Calculations on Ti2PbSrO6 (#121) with MACE-MPA-0 (machine-learned potential) (remark: without LO-TO splitting) yield a highest optical phonon frequency at Γ of 773 cm^-1. With r2SCAN, we obtain for Lu2AgTl (Fm-3m) (remark: doubtful: the pseudopotential, basis or grid may have caused an error; without LO-TO splitting) a highest optical phonon frequency at Γ of 101 cm^-1. When RuTe2 (Pa-3) is measured, the highest zone-centre phonon is 247 cm⁻¹ (single crystal, 80 K, far-infrared reflectance peak). With r2SCAN, we obtain for cubic RuTe2 (remark: without LO-TO splitting) a highest optical phonon frequency at Γ of 229 cm^-1. With PET-OMat-S (machine-learned potential), we obtain for Y2Sc3N5 (C2/m) (remark: without LO-TO splitting) a highest optical phonon frequency at Γ of 587 cm^-1. With MACE-MPA-0 (machine-learned potential), we obtain for Pb2ZnMgSb4 (#82) (remark: without LO-TO splitting) a highest optical phonon frequency at Γ of 263 cm^-1. Calculations on SnSi2Ge3 (#156) with SevenNet-l3i5 (machine-learned potential) (remark: without LO-TO splitting) yield a highest optical phonon frequency at Γ of 332 cm^-1. Calculations on Si5C3 (#215) (-3% (001) biaxial strain) with PBE (remark: without LO-TO splitting) yield a highest optical phonon frequency at Γ of 702 cm^-1. With GFN1-xTB (tight binding), we obtain for Al4As3P (#215) (remark: without LO-TO splitting) a highest optical phonon frequency at Γ of 387 cm^-1. With PBE, we obtain for RbAgBr2 (P-3m1) (remark: without LO-TO splitting) a highest optical phonon frequency at Γ of 109 cm^-1. Calculations on In3BAs3Bi (#38) with PBEsol (remark: without LO-TO splitting) yield a highest optical phonon frequency at Γ of 572 cm^-1. Experiment gives unstrained CuCl (F-43m) a highest zone-centre phonon of 173 cm⁻¹ (single crystal, 80 K, Raman). With GFN1-xTB (tight binding), we obtain for wurtzite CuCl (P63mc) (-0.5% biaxial strain in the (0001) plane) (remark: without LO-TO splitting) a highest optical phonon frequency at Γ of 257 cm^-1. In experiments on unstrained TiPbO3 (tetragonal, P4mm), the highest zone-centre phonon is 794 cm⁻¹ (single crystal, A1(LO3) mode, Raman). With PET-MAD-S 1.6 (machine-learned potential), we obtain for macedonite (TiPbO3) (+1.6% (001) biaxial strain) (remark: without LO-TO splitting) a highest optical phonon frequency at Γ of 666 cm^-1. With SevenNet-0 (machine-learned potential), we obtain for Ni4GeSi3 (#146) (remark: without LO-TO splitting) a highest optical phonon frequency at Γ of 344 cm^-1. With EAM (force field), we obtain for CuAl5 (P-3m1) (-4.5% uniaxial strain along [0001]) (remark: without LO-TO splitting) a highest optical phonon frequency at Γ of 312 cm^-1. Calculations on cadmoselite (CdSe) (+2.25% [11-20]/[1-100] shear strain) with PBE (remark: without LO-TO splitting) yield a highest optical phonon frequency at Γ of 173 cm^-1. Calculations on ZrHf3CN3 (#25) with PET-MAD-S 1.6 (machine-learned potential) (remark: without LO-TO splitting) yield a highest optical phonon frequency at Γ of 586 cm^-1. Calculations on AlIn2As3 (#119) (under uniaxial strain of -1% in the [110] direction) with r2SCAN (remark: without LO-TO splitting) yield a highest optical phonon frequency at Γ of 352 cm^-1. With PBEsol, we obtain for Ti2CN (#123) (under 6 GPa) (remark: without LO-TO splitting) a highest optical phonon frequency at Γ of 627 cm^-1. Calculations on Al2NP (#160) with PET-OMat-S (machine-learned potential) (remark: without LO-TO splitting) yield a highest optical phonon frequency at Γ of 632 cm^-1. With LAK, we obtain for Mg3Ag2Te4 (P-43m) (remark: without LO-TO splitting) a highest optical phonon frequency at Γ of 249 cm^-1. When CsO (Immm) at ambient pressure is measured, the highest zone-centre phonon is 742 cm⁻¹ (by Raman scattering). With LDA, we obtain for CsO (#71) (under 1 GPa) (remark: without LO-TO splitting) a highest optical phonon frequency at Γ of 863 cm^-1. Calculations on MgTe3 (#113) with PET-MAD-S 1.6 (machine-learned potential) (remark: without LO-TO splitting) yield a highest optical phonon frequency at Γ of 238 cm^-1. With PBE+D3, we obtain for Sb2Se2Te (#166) (remark: without LO-TO splitting) a highest optical phonon frequency at Γ of 188 cm^-1. With PET-OMat-S (machine-learned potential), we obtain for FeCo2NiB2 (Cm) (remark: without LO-TO splitting) a highest optical phonon frequency at Γ of 518 cm^-1.